Computed values

ordered Cd0.5Zn0.5Se0.5Te0.5 (P3m1, #156) by PET-MAD-S 1.6 (machine-learned potential) -> mean atomic volume 29 Å³ per atom
B1 aluminium nitride, at 10 GPa by PBEsol+D3(BJ) -> mean atomic volume 8 Å³ per atom; vs lab value: AlN (P63mc) at ambient pressure: volume = 10.43 Å³/atom (diffraction)
Ta3Co3Ge2Si (P-6) by DFT (PBE) -> mean atomic volume 14 Å³ per atom
AlYN2 (R-3m, #166) by DFT-LDA -> mean atomic volume 11 Å³ per atom